At the PET-OMat-S (machine-learned potential) level, cubic LaCuO₃ (external pressure of 8 GPa) shows a cell volume per atom of 11.1 Å³ per atom. As measured, LaCuO3 (P4/mmm) at ambient pressure has a volume of 11.59 Å³/atom (diffraction).
At the r2SCAN level, CrAu3 (space group I4/mmm) shows a cell volume per atom of 16.9 Å³ per atom.
According to OFR2, MnP-type iridium monosilicide (space group Pnma) has a cell volume per atom of 14.1 Å³ per atom. When it is measured, the volume is 13.99 Å³/atom (diffraction).
According to r2SCAN, SnMn₃STe₃ (space group P3m1) has a cell volume per atom of 32.1 Å³ per atom.
According to PET-MAD-S 1.6+D3(BJ) (machine-learned potential), Cu₄Cd₂HfSnS₈ (space group Amm2) has a cell volume per atom of 20.7 Å³ per atom.
According to PET-OMAD-S (machine-learned potential), NaAgI₆ (space group P-1) has a cell volume per atom of 40.9 Å³ per atom.
According to PBEsol, Na3AlF6 (space group I4/mmm) has a cell volume per atom of 14.4 Å³ per atom. Experiment gives Na3AlF6 (P21/c) a volume of 11.79 Å³/atom (295 K, diffraction).
According to optB88-vdW, CaC2 (space group I4/mmm) has a cell volume per atom of 15.8 Å³ per atom. Measurements on CaC2 (P-1) find a volume of 16.32 Å³/atom (diffraction).
According to PBEsol, Cu₂SiTe₄ (space group I-42m) has a cell volume per atom of 26.3 Å³ per atom.
At the PBEsol level, LuMoO₄ (space group C2/c) shows a cell volume per atom of 11.6 Å³ per atom.
According to PET-MAD-S 1.6 (machine-learned potential), NaTaF6 (space group P42/mcm) has a cell volume per atom of 13.7 Å³ per atom.
According to PBEsol, Ca₃Ga₃Si₂SbO₁₄ (space group P321) ((0001)-plane biaxial strain: +1.5%) has a cell volume per atom of 12.5 Å³ per atom.
At the PBEsol level, MoPd₄ (space group I4/m) ((001)-plane biaxial strain: +3%) shows a cell volume per atom of 14.8 Å³ per atom.
At the r²SCAN+rVV10 level, Ti3V3MoCo (space group R3) shows a cell volume per atom of 14.2 Å³ per atom.
At the MACE-MPA-0 (machine-learned potential) level, ZrIrGa₅ (space group P4/mmm) ((001)-plane biaxial strain: -2%) shows a cell volume per atom of 17.0 Å³ per atom.
According to r2SCAN, Nb₆CrOsRu₄ (space group Immm) has a cell volume per atom of 15.6 Å³ per atom.